Calculated properties

| crystal | symmetry | case | expt. | method | remark | result |
|---|---|---|---|---|---|---|
| Ge2SeTe | R-3m | - | - | GLLB-SC | - | calculated band-gap energy 0.41 eV |
| zinc-blende Si0.5Sn0.5 | - | - | - | LDA+SOC | - | calculated band-gap energy 0.18 eV |
| MnSiN2 | Cm | -3% uniaxial strain along [001] | unstrained MnSiN2 (Pna21): volume = 10.83 Å³/atom (diffraction) | GGA-PBEsol | - | volume 9.3 Å^3/atom |
| CoB | Pnma | - | volume = 7.86 Å³/atom (diffraction) | CHGNet 0.3.0 (machine-learned potential) | - | volume 7.8 Å^3/atom |
| SiC | R3m | - | SiC (phase not stated): formation enthalpy = -65.3 kJ/mol (298 K, marked uncertain) | PET-OMAD-S (machine-learned potential) | doubtful: it includes the strain energy of another functional's geometry | formation energy per atom 0.30 eV per atom |
| NiPdIr2Si4 | Pm | - | - | r²SCAN | - | volume 14.0 Å^3/atom |
| ordered Sn0.1Si0.4Ge0.5 | R3m | -1.5% biaxial strain in the (10-10) plane, other dimensions held | - | GGA-PBEsol | - | DOS within ~0.2 eV of EF 0.074 states/eV per atom; strain-induced change in total energy 6.193 meV per atom; ⟨σ∥⟩ (tension positive) -2.867 GPa |
| VHfCN | R3m | - | - | MACE-MPA-0 (machine-learned potential) | without LO-TO splitting | highest Γ-point phonon frequency 559 cm⁻¹ |
| TiS | F-43m | - | TiS (hexagonal, P63/mmc): density = 4.46 g/cm³ (theoretical density) | GGA-PBE | - | density 3.257 g/cm³; avg. NN distance rNN 2.365 Å; unit-cell parameter a 5.463 Å; minimum distance from Ti to any other atom 2.365 Å |
| GaAl2As3 | Imm2 | -3.6% uniaxial strain along [100] | - | GGA-PBEsol | - | first-shell Ga bond distance (max.) 2.463 Å; mean transverse strain ε_trans 0.896 % |
| BiVLaO6 | P-31c | - | - | PBE+U | - | volume 14.7 Å^3/atom |
| ZnSe | P4/nmm | +1.5% biaxial strain in the (001) plane | unstrained ZnSe (F-43m): electronic permittivity = 5.7 | PBE+D3(BJ) | - | wavenumber of the lowest-lying optical phonon at the Brillouin zone centre (negative if imaginary) 77.38 cm⁻¹; one-third of the trace of the high-frequency dielectric tensor 7.855 |
| Zn5CdS6 | P3m1 | +3% biaxial strain in the (0001) plane, other dimensions held | - | GGA-PBE | - | average electron effective mass 0.15 m0 |
| In3PAs2 | Imm2 | - | - | DFT-LDA | - | bulk modulus B0 63 GPa |
| Cd4RbAs3 | R-3m | +2% biaxial strain in the (0001) plane, other dimensions held | - | PET-OMat-S (machine-learned potential) | - | strain-induced change in total energy 6.065 meV per atom; ⟨σ∥⟩ (tension positive) 1.638 GPa |
| InB5P6 | Amm2 | - | - | optB88-vdW | - | DOS within ~0.4 eV of EF 0.097 states/eV per atom |
| NbSiC2 | P63mc | - | - | GGA-PBE | - | DOS within ~0.2 eV of EF 0.433 states/eV per atom |
| KLaFeTaO6 | F-43m | - | - | SCAN | doubtful: the cells may be in different spin or electronic states, so their differences needn't come from the stated change | total magnetic moment per atom 0.20 μB per atom |
| Sr2ZrTiO6 | I4/m | -3% biaxial strain in the (110) plane | - | rigid-ion Morse (force field) | - | volume 12.7 Å^3/atom |
| GeTaVS6 | - | sheet, +3% uniaxial strain in its plane, at right angles to a shortest lattice vector | - | GGA-PBE | - | strain-induced change in total energy 6.146 meV per atom; uniaxial stress as force per unit width (positive for tension) 1.878 N/m |
| Bi2LiKO6 | R3m | - | - | r²SCAN | - | volume 14.9 Å^3/atom |
| Cd2AsI | R3m | - | - | HSE03 | - | calculated band-gap energy 0.36 eV |
| Na2LiFeF6 | P-3m1 | - | - | HSEsol | - | total magnetic moment per atom 0.50 μB per atom |
| ZnCu2SiSe4 | I-4 | - | - | DFT-LDA | - | formation energy per atom -0.39 eV per atom |
| NiRuGe4 | R-3m | -1% uniaxial strain along [11-20] | - | GGA-PBEsol | - | volume 15.9 Å^3/atom |
| PbCrSTe | R3m | - | - | MACE-MPA-0 (machine-learned potential) | not the ground state; doubtful: it relaxed to a cell whose proportions differ from the given one's by over 8% | wavenumber of the lowest-lying optical phonon at the Brillouin zone centre (negative if imaginary) 25.84 cm⁻¹ |
| NaPSSe | R3m | - | - | GGA-PBE | - | average electron effective mass 0.18 m0 |
| TlAgSe | Pnma | - | - | GGA-PBE | doubtful | average electron effective mass 0.25 m0 |
| InTiN2 | P4/mmm | - | - | PET-OMat-S (machine-learned potential) | - | c44 79.51 GPa; isotropic Poisson ratio (VRH) 0.294; longitudinal wave velocity of the polycrystalline aggregate 6.724 km s⁻¹; polycrystalline transverse sound velocity 3.631 km s⁻¹; θD from elastic constants 535.0 K |
| TiGe2 | Cmcm | - | TiGe2 (Fddd): volume = 15.97 Å³/atom (diffraction) | PET-OMat-S (machine-learned potential) | - | volume 16.4 Å^3/atom |
| KCsTeCl6 | F-43m | - | - | GGA-PBE | - | formation energy per atom -1.34 eV per atom |
| Cr3P | I-4 | +0.5% biaxial strain in the (001) plane | - | r²SCAN | doubtful: the average over energy may be far from the value at the Fermi level itself, and can even change the other way | DOS within ~0.4 eV of EF 0.944 states/eV per atom |